Formula; Space group; Case; Functional; Remark; Result; measured
La2AlSi; Amm2; -; HSE06; -; "transverse sound velocity vt of the polycrystalline aggregate 2.618 km/s; Debye temperature from elastic wave velocities 286.6 K"; -
BaMgPH; P63mc; ε_biax = -3% in the (0001) plane; DD-RSH-CAM; -; computed band gap Eg 2.0 eV; -
wurtzite BeO; -; ε_biax = -1.5% in the (11-20) plane; PBE0; -; computed Eg^dir 10.50 eV; unstrained BeO (wurtzite, P63mc): band gap 10.6 eV
POFCl2; P21/c; -; rVV10; -; wavenumber of the lowest-lying optical phonon at the Brillouin zone centre (negative if imaginary) 23.84 cm^-1; -
SrSbH; P21/m; -; r²SCAN; -; average volume per atom 26 Å3/atom; -
NaRhSe2; R3m; keeping the AgRhSe2 lattice; HSE06; -; computed Eg^dir 2.001 eV; -
Ag3AuSe2; R-3c; -; r²SCAN; -; hole effective mass mh* harmonically averaged over directions 0.381 m_e; -
MgPt6Pd; Fm-3m; -; PET-OMAD-S (machine-learned potential); -; "VRH shear modulus G 78.48 GPa; Young's modulus (Voigt–Reuss–Hill average) 211.9 GPa; c11 301.2 GPa; c12 202.3 GPa; c44 107.0 GPa; VRH Poisson's ratio 0.350"; -
LaTi2PdAu; I4mm; -; r²SCAN; without LO-TO splitting; highest-frequency Γ mode without LO–TO splitting 244 cm^-1; -
Y3Zr; Pm-3m; -; LDA; -; formation energy from the elements 0.1 eV per atom; -
In6BP4As3; R3m; -; r²SCAN; -; "mass density 4.990 g cm⁻³; mean NN distance 2.469 angstrom; lattice parameter a 4.123 angstrom; c-axis lattice parameter 71.08 angstrom; average nearest-neighbor distance at the 4-coordinate B site 2.358 angstrom"; -
Zr3Cd3Cu2; P-62m; -; PBEsol; -; wavenumber of the lowest-lying optical phonon at the Brillouin zone centre (negative if imaginary) 63.51 cm^-1; -
ScCu5S; P4/mmm; keeping the ScPd5S lattice; LDA; -; electronic density of states near the Fermi level (within about 0.2 eV) 0.519 states/eV per atom; -
Mn2Pb; P63/mmc; -; HSE06; doubtful; formation energy from the elements 0.2 eV per atom; -
Ta2GaC MAX phase; P63/mmc; +2.4% biaxial strain in (0001), no Poisson relaxation; r²SCAN; -; "mean NN distance 2.362 angstrom; shortest Ta nearest-neighbour distance 2.200 angstrom; longest Ta–neighbour distance in the first coordination sphere 2.200 angstrom"; -
LuNbSe4; C2/c; -; HSE06; -; formation energy from the elements -1.2 eV per atom; -